Computed values

At the SevenNet-0 (machine-learned potential) level, L12 GaPt3 [Pm-3m] shows a volume per atom of 15.4 Å^3/atom. In experiments on GaPt3 (P4/mbm), the volume is 14.76 Å³/atom (diffraction).
At the DFT-PBEsol level, Cr2O3 [R-3c] (ε_biax = +1% in the (11-20) plane, all other strains zero) shows a maximum spin magnetic moment on a single atom of 2.554 μ_B, a strain energy Es of 2.644 meV atom⁻¹ and an avg. in-plane stress (+ = tension) of 5.049 GPa. Experimentally, unstrained Cr2O3 (R-3c) has an ordered moment of 2.76 μB (for Cr, extrapolated to 0 K).
At the DFT-r2SCAN level, TiFeH2 [Cmmm] (started as Cmmm) shows a magnetic moment per atom of 0.34 μB per atom.
According to DFT (LDA), AlBiSc2O6 [R3] has a conduction-band effective mass of 0.90 m_e.
At the DFT-PBE level, ordered Ba0.5Sr0.5PbO3 [P4/mmm] shows a volume per atom of 16.5 Å^3/atom.
According to DFT-HSE06, BaSnF4 [P4/nmm] (-0.8% biaxial strain in the (001) plane) has a calculated bandgap energy of 4.54 eV.
At the DFT-PBEsol level, Zn3CdMg2Se6 [P3m1] ((11-20) in-plane biaxial strain of -0.5%) shows a volume per atom of 24.4 Å^3/atom.
According to PET-OMAD-S+D3(BJ) (machine-learned potential), BiSbSe2Te [R3m] (-1% uniaxial strain along [1-100]) has a strain energy Es of 0.483 meV atom⁻¹ and a uniaxial stress (tension positive) of -0.568 GPa.
At the DFT-r2SCAN level, monoclinic WNiO4 ((001) in-plane biaxial strain of -1.5%) shows a volume per atom of 10.5 Å^3/atom. Experiment gives unstrained WNiO4 (P2/c) a volume of 10.65 Å³/atom (diffraction).
At the PW91 level, TiWO4 [Cmmm] ([001] axis strained uniaxially by +1%) shows an average DOS within approximately ±0.2 eV of the Fermi level of 0.608 states/eV per atom.
At the DFT (LDA) level, AlWTi [Fmm2] shows a calculated bandgap energy of 0.00 eV.
At the GFN1-xTB (tight binding) level, ordered In0.75Al0.25N [R3m] ((0001) in-plane biaxial strain of +0.8%) shows a strain energy Es of 0.905 meV atom⁻¹ and an avg. in-plane stress (+ = tension) of 1.107 GPa.
According to HSE06@PBE, TaLaO4 [P-4m2] (in the LuTaO4 lattice) has a calculated minimum direct band gap of 3.449 eV.
According to DFT-PBEsol, bct Sn [I4/mmm] has a mass density of 7.538 g/cc, an average nearest-neighbor distance ⟨dNN⟩ of 3.244 Å, a unit-cell parameter a of 3.854 Å, a unit-cell parameter c of 3.522 Å and an average Sn-site bond length (6 nearest neighbors) of 3.244 Å. In experiments on it, a = 3.182, c = 5.831 Å (diffraction). In experiments on Sn (white tin (tetragonal), I41/amd), the density is 7.31 g/cm³.
According to DFT-PBE, PrMnSn4 [P2/m] has a unit-cell parameter a of 4.501 Å, a cell length b of 4.554 Å, a unit-cell parameter c of 15.27 Å and a β (conventional cell) of 98.40 deg.
According to DFT-PBE, CoAs2 [Pnnm] ([100] axis strained uniaxially by +2%) has a volume per atom of 15.8 Å^3/atom. In the lab, unstrained CoAs2 (P21/c) shows a volume of 15.42 Å³/atom (diffraction).
At the WC level, GeCO4 [P2] shows a calculated bandgap energy of 3.72 eV.
According to DFT-PBE, PdPtGeSi [Pm] has an average DOS within approximately ±0.2 eV of the Fermi level of 0.246 states/eV per atom.
According to optB88-vdW, ordered Ta0.5Nb0.5Ru [P4/mmm] has an average DOS within approximately ±0.2 eV of the Fermi level of 0.915 states/eV per atom and a ⟨vF⟩ of 3.810 10⁵ m/s.
According to DFT-PBE, RuCoSn2 [P21] (-1% biaxial strain in the (010) plane) has a maximum spin magnetic moment on a single atom of 0.937 μ_B, a strain energy Es of 2.521 meV atom⁻¹ and an avg. in-plane stress (+ = tension) of -2.329 GPa.
At the PET-MAD-S 1.6+D3(BJ) (machine-learned potential) level, CuLi2Sb [F-43m] shows a softest optical mode frequency at q = 0 (negative if unstable) of 135.9 cm^-1.
At the DFT (LDA) level, cubic K2TeCl6 [Fm-3m] (at 1 GPa) shows a directionally averaged hole effective mass (harmonic mean) of 1.387 m_e.
According to PBE+D3, ordered Cd0.2Zn0.8Se [I-4m2] has a calculated minimum direct band gap of 1.039 eV. As measured, Cd0.2Zn0.8Se (alloy, zincblende, F-43m) has a band gap of 2.37 eV (film, 300 K, spectroscopic ellipsometry).
According to PET-OMat-S (machine-learned potential), trigonal Te [P3221] ([11-20] axis strained uniaxially by +1.6%) (remark: doubtful: it relaxed to a cell whose proportions differ from the given one's by over 8%) has a volume per atom of 35.4 Å^3/atom. As measured, unstrained Te (P3221) has a volume of 33.77 Å³/atom (diffraction).
According to DFT-PBEsol, ordered Sc0.5In0.5Co3N [P4/mmm] (ε_biax = -3% in the (001) plane, all other strains zero) has a magnetic moment per atom of 0.44 μB per atom.
According to DFT-PBE, ordered Sc0.5Al0.5N [P4/mmm] ((100) in-plane biaxial strain of +3%) has a unit-cell parameter c of 4.478 Å, a mass density of 3.880 g/cc, an average nearest-neighbor distance ⟨dNN⟩ of 2.186 Å, a shortest Al–X distance (X in the first shell) of 2.186 Å, a longest Al bond length in the first coordination shell of 2.239 Å and a perpendicular strain ε⊥ along the (100) normal of -1.014 %.
According to HSE06@PBE, θ-Al2O3 [C2/m] (-2% biaxial strain in the (001) plane) has a calculated bandgap energy of 6.51 eV. When unstrained Al2O3 (θ, C2/m) is measured, the band gap is 7.4 eV.
At the RPBE level, PtRu [P4/mmm] shows an average DOS within approximately ±0.2 eV of the Fermi level of 1.500 states/eV per atom and a ⟨vF⟩ of 4.508 10⁵ m/s.
At the DFT-PBEsol level, TaBiSr2O6 [R-3] ((0001) in-plane biaxial strain of +1%) shows a volume per atom of 14.9 Å^3/atom.
According to DFT-PBE, Ga2Al2As3Bi [Pm] ([100] axis strained uniaxially by +0.5%) has a calculated bandgap energy of 0.00 eV.
According to MACE-MPA-0+D3(BJ) (machine-learned potential), Ca2SnPbO6 [Fm-3m] has a formation enthalpy of -2.02 eV/atom.
According to PET-OMat-S (machine-learned potential), normal spinel TiMg2O4 (in the Fe2TiO4 lattice) has an isotropic aggregate VP of 7.717 km s⁻¹, a polycrystalline transverse sound velocity of 4.322 km s⁻¹ and an elastic-constant Debye temperature TD of 634.8 K. Experimentally, unstrained TiMg2O4 (spinel, Fd-3m) has a longitudinal speed of sound of 8.48 km/s (polycrystal) and a transverse speed of sound of 4.67 km/s (polycrystal).